DFT results

According to revM06, cubic sodium antimonide [Fm-3m] (-1% uniaxial strain along [001]) has a mean atomic volume of 25.3 Å3/atom. When unstrained Na3Sb (P63/mmc) is measured, the volume is 29.48 Å³/atom (diffraction). According to DFT-PBEsol, NiCuCoAl [Pmmm] has a lowest zone-centre optic mode frequency (negative when imaginary) of 142.6 cm⁻¹.